Benchmark for As2S3O12 (P21/c)

Volume
- calculated, HSE06+D3: 13.8 Å³/atom
- calculated, r2SCAN+rVV10: 13.62 Å³/atom
- experiment: 14.04 Å³/atom (diffraction)